Within DFT-r2SCAN, a (0001)-oriented surface of rhombohedral HfNi6Si4 [R-3m, no. 166] is found to have a vacuum work function of 5.2 eV.

Rh7Te10 [P-1] was studied in DFT-r2SCAN, where its bulk modulus equals 79 GPa.

orthorhombic HoFeSi3 [Cmmm, no. 65] was studied in DFT-r2SCAN (remark: 4f moments left out), where its net magnetic moment μ equals 0.0 μ_B/atom.

CsCl-type LaIn [Pm-3m, no. 221] was studied in DFT-r2SCAN, where its volume per atom equals 31 Å³ per atom.

orthorhombic SrMoO3 (strontium molybdenum trioxide) [Imma, no. 74] was studied in DFT-r2SCAN, where its theoretical bandgap energy equals 0.0 eV.

Within DFT-r2SCAN, a (1 0 3)-oriented surface of orthorhombic Na3Ca2TaO6 [Fddd, no. 70] is found to have an ionization energy of 4.4 eV.

hexagonal MoB (molybdenum monoboride) [P-6m2, no. 187] was studied in DFT-r2SCAN, where its calculated density equals 7.81 g cm⁻³, its E_coh equals 5.82 eV atom⁻¹ and its DOS(E_F) equals 0.853 per eV per atom. Experimentally, MoB (phase not stated) has a density of 8.665 g/cm³ (X-ray density).

tetragonal CdGaAlTe4 [I-4, no. 82] was studied in HSE06+D3, where its formation enthalpy equals -0.5 eV atom⁻¹.

body-centered cubic elemental tantalum was studied in r2SCAN+D4, where its volume per atom equals 18 Å³ per atom. Experimentally, it has a volume of 18.06 Å³/atom (diffraction).

tetragonal Ba8AuSb5 [I-4, no. 82] was studied in r2SCAN+rVV10, where its net magnetic moment μ equals 0.0 μ_B/atom.

A (0 0 1)-oriented surface of orthorhombic ScNiIn [Pmma, no. 51] was studied in DFT-r2SCAN, where its r²SCAN ΔE_ads(H) equals -0.33 eV, its CO adsorption energy (r2SCAN) equals -1.58 eV and its atomic hydrogen adsorption energy minus CO adsorption energy from the r²SCAN meta-GGA equals 1.25 eV.

Within DFT-r2SCAN, trigonal CaLaNi2Si2 [P-3m1, no. 164] is found to have a net magnetic moment μ of 0.0 μ_B/atom.

orthorhombic La3AlTe6 [Cmc21, no. 36] was studied in DFT-r2SCAN, where its net magnetic moment μ equals 0.0 μ_B/atom.

A (1 1 1)-oriented surface of MgCu4Sn-type YMgNi4 (sites: 2) was studied in RPA, on RPBE's structures, where its RPA adsorption energy of CO equals -1.89 eV.

hexagonal TiCrAs [P-62m, no. 189] (nonmagnetic calculation) was studied in DFT-r2SCAN, where its shear modulus of elasticity equals 95.9 GPa and its Young modulus equals 246 GPa.

Within the study of a defect (r2SCAN+rVV10, against HSE06's band edges), Sn on As's site in realgar (As4S4) [P21/c] is found to have a defect formation energy E_f (E_F at midgap, most favorable chemical potentials) of 1.06 eV.

monoclinic BiSbO4 (bismuth antimonate) [P21/c, no. 14] was studied in DFT-r2SCAN, where its calculated density equals 8.12 g cm⁻³, its decomposition energy ΔE_d (compound minus competing phases) equals 34 meV per atom and its E_coh equals 4.18 eV atom⁻¹.

Within DFT-HSE06, hexagonal K2PbO3 (potassium metaplumbate) [P63/mcm, no. 193] is found to have a theoretical bandgap energy of 2.4 eV.

Within DFT-r2SCAN, hcp elemental cadmium [P63/mmc, no. 194] is found to have a shear modulus of elasticity of 23 GPa and a Young modulus of 60 GPa. In the lab, it shows a shear modulus of 24.1 GPa and a Young's modulus of 49.98 GPa (polycrystal).

Within the study of a defect in DD-RSH-CAM (with r2SCAN's lattice and size correction), K on Ba's site in Ruddlesden-Popper Ba2ZrO4 [I4/mmm] is found to have a donor level below the CBM (DD-RSH-CAM) of 4.52 eV, a DD-RSH-CAM acceptor transition level of the defect relative to the valence band maximum of 1.72 eV and a depth of the deepest CTL from the closest band edge (DD-RSH-CAM functional) of 1.72 eV.

Within DFT-r2SCAN, orthorhombic Sc3PN [Pnma, no. 62] (remark: the magnetic order is undecided) is found to have a net magnetic moment μ of 0.2 μ_B/atom.

Within DFT-HSE06, orthorhombic CdGaBO4 [Pnma, no. 62] is found to have a theoretical direct band gap of 4.33 eV, a calculated density of 5.85 g cm⁻³ and a decomposition energy ΔE_d (compound minus competing phases) of 24 meV per atom.

Within r2SCAN+U+rVV10, a (0 2 1)-oriented surface of monoclinic La4SnO8 [C2/m, no. 12] is found to have a surface formation energy of 1.0 J m-2.

Within DFT-HSE06, monoclinic CaSnGeO5 [C2/c, no. 15] is found to have a volume per atom of 13 Å³ per atom.

Within DFT-HSE06, double perovskite strontium copper tellurate is found to have a theoretical direct band gap of 3.55 eV.

monoclinic HgAu2SnSe3S [Cm, no. 8] was studied in DFT-HSE06, where its theoretical direct band gap equals 1.04 eV and its theoretical band gap in the presence of spin-orbit coupling equals 0.84 eV.

orthorhombic Nb8Mo7AsO32 [Fmm2, no. 42] was studied in r2SCAN+U, where its maximum local moment m_max equals 1.69 Bohr magnetons, its magnetization equals 0.06 T and its magnetic energy difference ΔE = E_other − E_FM (lowest-energy other order) equals -53 meV per magnetic atom.

Within DFT-r2SCAN, a (1 0 0)-oriented surface of tetragonal TbFe8Al4 [I4/mmm, no. 139] is found to have a surface formation energy of 1.9 J m-2.

A (1 0 -2)-oriented surface of triclinic Zn12SnGe5O24 [P1, no. 1] was studied in DFT-r2SCAN, where its surface formation energy equals 1.1 J m-2.

A (1 1 0)-oriented surface of B2 uranium monoantimonide was studied in DFT-r2SCAN (remark: on (110), nearest to Sb and U), where its r2SCAN activation energy for dissociation of adsorbed H2O equals 0.76 eV, its r2SCAN energy of H2O fragments coadsorbed on neighboring sites equals -0.63 eV and its r2SCAN transition-state energy for H2O dissociation equals -0.115 eV.

Within DFT (LDA), cubic Ni2NbSn [Fm-3m, no. 225] is found to have a bulk modulus of 207 GPa.

Within DFT-r2SCAN, a (1 0 1)-oriented surface of orthorhombic Ca2Rh3Si5 [Ibam, no. 72] is found to have a surface formation energy of 1.2 J m-2.